formula  symmetry  functional  V/N [Å³/atom]  measured
Sc$_{2}$CI$_{2}$  R$\bar{3}$m  r2SCAN+rVV10  23.1  -
ScTaS4  P2  r2SCAN+rVV10  21.3  -
Cd$_{2}$SbI  Pna2$_{1}$  r2SCAN+rVV10  37.0  -
LiFeP  P4/nmm  r2SCAN+rVV10  13.8  -
hexagonal perovskite Ba$_{5}$Ta$_{4}$O$_{15}$  -  r²SCAN  14.4  volume = 14.29 Å³/atom (298 K, diffraction)
CaMn$_{2}$N$_{2}$  P$\bar{3}$m1  r2SCAN+rVV10  12.5  -
Rb$_{2}$HfI$_{6}$  P2$_{1}$/c  r2SCAN+rVV10  41.8  -
ZrNbN$_{2}$  R$\bar{3}$m  r²SCAN  11.3  -
Pt$_{4}$Zn$_{3}$Al  I4/mmm  r²SCAN  14.2  -
yttrium metaborate  Ibam  r2SCAN+rVV10  9.7  -
Mg2ZnGa2  Fdd2  PBEsol  18.3  -
TaNbSe$_{6}$  P2$_{1}$/m  r2SCAN+rVV10  21.8  -
CsBrClF  P4mm  r2SCAN+rVV10  30.9  -
In$_{3}$GaSb$_{2}$Se$_{4}$  R3m  r2SCAN+rVV10  29.8  -
CaBe$_{2}$P$_{2}$  P$\bar{3}$m1  HSE06  15.9  -
Ni$_{2}$Po$_{2}$Br  R$\bar{3}$m  r²SCAN  22.8  -